Within CAM-B3LYP, germanium (r2SCAN-optimized structure) is found to have a calculated least direct gap of 2.73 eV.
Within r2SCAN+rVV10, corrected for spin-orbit coupling, NbFeSb (F-43m) is found to have a calculated band gap of 0.74 eV. As measured, NbFeSb (F-43m) has a band gap of 0.41 eV (room-temperature FTIR reflectance).
Within revPBE, B20 FeGe (P213) is found to have a volume of 12.9 Å³/atom. In the lab, it shows a volume of 12.89 Å³/atom (diffraction).
MnNb2O6 (Pbcn) was studied in LDA, where its formation energy equals -2.67 eV/atom.
LiNiPO4 (Pnma) was studied in LDA (remark: the highest of several in any direction), where its LO phonon at Γ equals 1135 cm⁻¹.
Within r2SCAN+D4, NaCrSi2O6 (C2/c, No. 15) is found to have an elastic constant C33 of 308 GPa, an elastic constant C44 of 75.9 GPa and an elastic constant C66 of 105 GPa.
Within PET-OMat, Reuss's bound at 300 K, on a structure that the potential relaxed and DFT didn't, szomolnokite (FeSO4·H2O) (C2/c) is found to have a bulk modulus of 40 GPa. In the lab, FeSO4·H2O (C2/c) shows a bulk modulus of 45 GPa (high-pressure diffraction).
Within MS2, magnesium metasilicate ilmenite is found to have a formation energy of -2.80 eV/atom. In the lab, MgSiO3 (R-3) shows a formation enthalpy of -1490 kJ/mol, or -3.0875 eV/atom (ilmenite, 298 K).